## MnZn4S5 [P3m1], -2.4% biaxial strain in the (11-20) plane, other dimensions held
DFT-PBE results
highest spin moment of any atom: 4.262 μ_B
E_strain: 12.47 meV atom⁻¹
mean in-plane normal stress in the tension-positive convention: -4.131 GPa

## trigonal lanthanum manganese tin oxide (La3Mn5SnO14) [P321]
PBE+U results
highest spin moment of any atom: 4.170 μ_B

## K2CuF4 [P21/c]
PBE+D3(BJ) results
highest spin moment of any atom: 0.656 μ_B

## tetragonal strontium zirconium manganese oxide (Sr2ZrMnO6) [P4/mmm]
DFT-PBE results
remark: not the ground state
highest spin moment of any atom: 2.745 μ_B

## orthorhombic strontium lanthanum nickel oxide (SrLaNiO4) [Cmcm]
DFT-r2SCAN results
highest spin moment of any atom: 1.050 μ_B

## Cu2MnSnO4 [I-42m]
PBE+U results
highest spin moment of any atom: 4.445 μ_B

## La2ScTiO6 [P4/mmm], at 1.5 GPa
DFT-r2SCAN results
remark: doubtful
highest spin moment of any atom: 0.529 μ_B

## tetragonal lead manganese oxide (Pb3Mn2O7) [I4/mmm]
DFT-r2SCAN results
highest spin moment of any atom: 3.050 μ_B

## La4CuVO8 [Cmmm]
PBE+U results
highest spin moment of any atom: 1.810 μ_B

## hexagonal intermetallic Eu4Au9Cd13 [P-6m2]
PBE+U results
highest spin moment of any atom: 6.750 μ_B

## cubic manganese sulfide (MnS2) [Pa-3], uniaxially strained by -2.25% along [111], zero transverse strain
DFT-HSE06 results
highest spin moment of any atom: 1.122 μ_B
expt.: unstrained MnS2 (pyrite, Pa-3): ordered moment = 5 μB (for Mn)

## tetragonal rubidium cobalt tantalum oxide (RbCo2Ta3O10) [P4/mmm]
DFT-r2SCAN results
highest spin moment of any atom: 2.700 μ_B

## Mn3IrGe [P212121]
DFT-PBE results
highest spin moment of any atom: 3.190 μ_B
expt.: Mn3IrGe (P213): ordered moment = 3.39 μB (for Mn, by neutron diffraction, on a powder)

## orthorhombic intermetallic EuCoInSn3 [Cmmm]
PBE+U results
highest spin moment of any atom: 6.750 μ_B

## trigonal cobalt silver aluminum arsenide (Co2Ag2AlAs) [P3m1]
optB86b-vdW results
remark: doubtful
highest spin moment of any atom: 0.000 μ_B

## triclinic lithium chromium manganese oxide (LiCrMn3O8) [P-1]
DFT-PBEsol results
highest spin moment of any atom: 2.698 μ_B